{"formula": "Nb4AlTe8", "sg": "F-43m", "xc": "RPBE", "remark": "doubtful", "electronic density of states near the Fermi level (within about 0.4 eV) [states/eV per atom]": 0.559}
{"formula": "rhombohedral TiSiC2", "sg": "R3m", "xc": "PET-OMAD-S (machine-learned potential)", "stiffness matrix element C44 [GPa]": 35.55, "VRH Poisson's ratio": 0.329, "vL (polycrystal) [km/s]": 8.739, "isotropic aggregate VS [km/s]": 4.417, "θD^el [K]": 650.5}
{"formula": "hexagonal Ni2Sc2N3Br3", "sg": "P-6m2", "xc": "DFT (LDA)", "electronic density of states near the Fermi level (within about 0.2 eV) [states/eV per atom]": 0.752, "spin polarization near EF [%]": 8.34, "largest atomic spin magnetic moment [μ_B]": 0.475}
{"formula": "trigonal ordered Mg0.25Hg0.25Zn0.5S", "sg": "P3m1", "case": "P3m1 order with 10% unlike pairs", "xc": "DFT-r2SCAN", "volumetric mass density [g/cc]": 4.599, "average distance from each atom to its closest neighbor [Å]": 2.390, "unit-cell edge length a [Å]": 3.932, "unit cell dimension c [Å]": 26.10}
{"formula": "rhombohedral InSc2YN4", "sg": "R-3m", "case": "-3.6% uniaxial strain along [0001], other dimensions held", "xc": "DFT-r2SCAN", "directional harmonic mean hole mass ⟨1/mh*⟩⁻¹ [mₑ]": 0.606}
{"formula": "K4Cl3Br", "sg": "R-3m", "case": "+3% biaxial strain in the (0001) plane", "xc": "RPBE+D3", "calculated minimum direct energy gap [eV]": 5.050}
{"formula": "tetragonal Ti2CaPbO6", "sg": "I-42m", "xc": "DFT-PBE", "V/N [Å³/atom]": 12}
{"formula": "Hf2ZrAl", "sg": "Pmm2", "case": "-1.6% biaxial strain in the (010) plane", "xc": "DFT-PBEsol", "V/N [Å³/atom]": 20}
{"formula": "face-centered cubic ruthenium metal", "xc": "DFT-PBEsol", "V/N [Å³/atom]": 13, "measured": "Ru (P63/mmc): volume 13.55 Å³/atom (diffraction)"}
{"formula": "hexagonal Co16Y3NdB4", "sg": "P6/mmm", "xc": "DFT-PBE", "unit-cell edge length a [Å]": 5.032, "unit cell dimension c [Å]": 13.64}
{"formula": "rhombohedral In2Sc2YN5", "sg": "R3m", "xc": "DFT-PBE", "unit-cell edge length a [Å]": 3.318, "unit cell dimension c [Å]": 40.17, "volumetric mass density [g/cc]": 6.224, "average distance from each atom to its closest neighbor [Å]": 2.319, "shortest Y–neighbor distance in the first coordination shell [Å]": 2.372, "longest Y bond length in the first coordination shell [Å]": 2.390}
{"formula": "cubic zirconium mononitride (ZrN)", "sg": "Fm-3m", "case": "on the lattice of TiN", "xc": "DFT-PBEsol", "remark": "without LO-TO splitting", "highest optical phonon frequency at Γ [cm^-1]": 741}
{"formula": "orthorhombic Ga3P2As", "sg": "Imm2", "case": "on the lattice of In3P2As", "xc": "DFT-r2SCAN", "bulk modulus K [GPa]": 21}
{"formula": "rhombohedral HfAl2SrO6", "sg": "R32", "xc": "mBJ", "me* [mₑ]": 0.81}
{"formula": "tetragonal Ga4Al2P3Bi3", "sg": "P-4m2", "xc": "DFT-PBE", "V/N [Å³/atom]": 27}
{"formula": "monoclinic ordered NiP0.5As0.5", "sg": "C2/m", "case": "at 4 GPa", "xc": "MACE-MPA-0 (machine-learned potential)", "V/N [Å³/atom]": 13}